Calculations on KTlGeTe₅ (I4/mcm) with r2SCAN+rVV10 yield an atomic volume of 32.8 A^3/atom.

With r2SCAN+rVV10, we obtain for CdInSbTe (Pmm2) an atomic volume of 34.9 A^3/atom.

Calculations on Pd21Pb2P6 (Fm-3m) with DFT (r2SCAN) yield an atomic volume of 15.3 A^3/atom.

Calculations on La₃Mg₄Si₄ (Immm) with DFT (r2SCAN) yield an atomic volume of 22.8 A^3/atom.

Calculations on Nb₃WMo (C2/m) with r2SCAN+rVV10 yield an atomic volume of 16.9 A^3/atom.

Calculations on GaTa4Se8 (F-43m) with DFT (r2SCAN) yield an atomic volume of 21.9 A^3/atom. When GaTa4Se8 (F-43m) is measured, the volume is 21.37 Å³/atom (293 K, diffraction).

With r2SCANh, we obtain for TiAl₃₅As₁₈P₁₈ (Pm) an atomic volume of 21.7 A^3/atom.

With DFT (r2SCAN), we obtain for TmAuGa2 (Cmcm) an atomic volume of 18.6 A^3/atom.

Calculations on NdInO3 (Pnma) with DFT (r2SCAN) yield an atomic volume of 13.7 A^3/atom.

Calculations on Sc₃MgC₄ (Immm) with DFT (r2SCAN) yield an atomic volume of 14.2 A^3/atom.

With DFT (r2SCAN), we obtain for YScO2(O2) (Cm) an atomic volume of 11.7 A^3/atom.

With DFT (r2SCAN), we obtain for NdMnO₄ (I4₁/amd) an atomic volume of 14.2 A^3/atom.

With hybrid DFT (HSE06), we obtain for CaHo2O4 (Fd-3m) an atomic volume of 15.5 A^3/atom.

With DFT (r2SCAN), we obtain for Ca2PN3 (Cmc21) an atomic volume of 13.8 A^3/atom.

Calculations on Tl2CdSnTe4 (I-42m) with r2SCAN+rVV10 yield an atomic volume of 32.8 A^3/atom. Experimentally, Tl2CdSnTe4 (I-42m) has a volume of 32.02 Å³/atom (175 K, diffraction).

With DFT (r2SCAN), we obtain for Ni2Sn (P63/mmc) an atomic volume of 13.6 A^3/atom.

Calculations on AgHgBr3 (P21/m) with r2SCAN+D4 yield an atomic volume of 29.4 A^3/atom.

Calculations on Pt2CuZn (P4/mmm) with DFT (r2SCAN) yield an atomic volume of 13.8 A^3/atom.

Calculations on SrPbO₂ (P2₁/m) with r2SCAN+rVV10 yield an atomic volume of 17.4 A^3/atom.

Calculations on Nd₃TaO₇ (Cmcm) with DFT (r2SCAN) yield an atomic volume of 14.4 A^3/atom. As measured, Nd3TaO7 (C2221) has a volume of 14.38 Å³/atom (298 K, diffraction).

With r2SCAN+rVV10, we obtain for CsFeAs (P4/nmm) an atomic volume of 34.0 A^3/atom.

Calculations on Ca₇SnV₈O₁₆ (C2) with hybrid DFT (HSE06) yield an atomic volume of 11.7 A^3/atom.

Calculations on CdSnS (P2₁/m) with r2SCAN+rVV10 yield an atomic volume of 24.9 A^3/atom.

With DFT (r2SCAN), we obtain for ScAlB₃ (Cmcm) an atomic volume of 9.9 A^3/atom.

With r2SCAN+D3, we obtain for Nb₃Te₂ (I4/mmm) an atomic volume of 22.3 A^3/atom.

With DFT (PBEsol), we obtain for Sr₂PdSn₆ (Cmce) an atomic volume of 27.6 A^3/atom.

Calculations on Ga₈CrV₇O₂₄ (P3̄m1) with r2SCAN+U yield an atomic volume of 10.3 A^3/atom.

With r2SCANh, we obtain for Sr₁₅MgGe₁₆O₄₈ (I4mm) (spin polarization neglected) an atomic volume of 10.8 A^3/atom.

With DFT (r2SCAN), we obtain for SrHf₄Se₈ (R3̄m) an atomic volume of 27.9 A^3/atom.

With DFT (r2SCAN), we obtain for magnesium metavanadate (Pnma) an atomic volume of 10.7 A^3/atom. In the lab, MgV2O6 (C2/m) shows a volume of 11.28 Å³/atom (diffraction).

With DFT (r2SCAN), we obtain for Nb₂₇N (I4/mmm) (spin polarization neglected) an atomic volume of 17.6 A^3/atom.

Calculations on Ag₂CdSiTe₂Se₂ (C2) with r2SCAN+rVV10 yield an atomic volume of 27.9 A^3/atom.